First-principles data

PBE+U run on alpha-NiS [P63/mmc] finished: a-axis length = 3.534 Å, cell length c = 5.631 Å; vs measured: a = 3.44, c = 5.35 Å (hexagonal)
r²SCAN run on monoclinic KEuSiS4 [No. 4] finished: a-axis length = 6.574 Å, lattice parameter b = 6.713 Å, cell length c = 8.575 Å, beta = 107.30 °
PBE0 run on rock-salt ZrC [Fm-3m] finished: a-axis length = 4.692 Å; vs measured: a = 4.698 Å (face-centred cubic)
r2SCAN+rVV10 run on rock-salt ScN [Fm-3m] finished: a-axis length = 4.489 Å; vs measured: a = 4.509 Å (diffraction)
r²SCAN run on Tl2SeO4 [Pnma] finished: a-axis length = 8.008 Å, lattice parameter b = 5.874 Å, cell length c = 11.257 Å; vs measured: a = 7.927, b = 6.086, c = 10.934 Å (291 K, diffraction, on the paper's own axes)
vdW-DF2 run on orthorhombic Ba3ThSe7 [No. 44] finished: a-axis length = 6.013 Å, lattice parameter b = 12.891 Å, cell length c = 9.859 Å
GGA-PBEsol run on cubic Pd3Pb [No. 221] finished: a-axis length = 4.037 Å; vs measured: a = 4.035 Å (L1_2)
HSE run on 1T-VSe2 finished: a-axis length = 3.434 Å, cell length c = 6.877 Å; vs measured: a = 3.356, c = 6.15 Å (C6)
DFT-LDA run on cubic AgSbO3 [No. 227] finished: a-axis length = 10.178 Å; vs measured: a = 10.25 Å
vdW-DF2 run on cubic Laves phase LuAl2 [No. 227] finished: a-axis length = 7.811 Å; vs measured: a = 7.742 Å (powder XRD)
HSEsol run on zircon-type LuVO4 finished: a-axis length = 6.974 Å, cell length c = 6.157 Å; vs measured: a = 7.024, c = 6.232 Å (zircon type)
GGA-PBE run on orthorhombic CsCu2I3 [No. 63] finished: a-axis length = 10.191 Å, lattice parameter b = 13.731 Å, cell length c = 6.425 Å; vs measured: a = 10.548, b = 13.172, c = 6.097 Å (diffraction, on the paper's own axes)